[rVV10] Sb4Se3 (R-3m, No. 166) (remark: without LO-TO splitting): maximum zone-center phonon frequency (no LO-TO splitting) = 181 cm^-1
[r2SCAN+D4] Ca2CdTe3 (P-3m1): harmonic average of the effective mass of holes over crystal directions = 0.430 m_e
[vdW-DF2] In2Y6O (Fm-3m, No. 225): average volume per atom = 26.7 A^3/atom
[PET-OMat-S (machine-learned potential)] RbYS2 (P63/mmc): average volume per atom = 27.6 A^3/atom [measured: RbYS2 (R-3m): volume = 26.95 Å³/atom (302 K, diffraction)]
[HSE06+D3] ZnPb2I6 (P-31m, No. 162), on the lattice of Pb2CdI6 (remark: without LO-TO splitting): maximum zone-center phonon frequency (no LO-TO splitting) = 121 cm^-1
[DFT-PBEsol] SnAuBa (P63/mmc, No. 194): ΔEf = -0.69 eV atom⁻¹
[DFT-PBEsol] Hg2CdMg3Te6 (C2/m, No. 12): average of the 4 shortest interatomic distances from the Te site = 2.872 Å
[DFT (LDA)] La4O (Pm-3m, No. 221): average volume per atom = 26.9 A^3/atom
[GAM] KIrSe2 (R-3m): computed direct band gap = 1.133 eV
[DFT-PBEsol] Ca3BaSbTe2Cl (Immm, No. 71): bulk modulus K = 33 GPa
[MN15-L] La4O4TeS (Cmmm, No. 65), +1.6% biaxial strain in the (100) plane: computed direct band gap = 2.601 eV
[DFT-PBEsol] SnCdS2 (C2/m, No. 12), +1.2% biaxial strain in the (001) plane: average volume per atom = 22.0 A^3/atom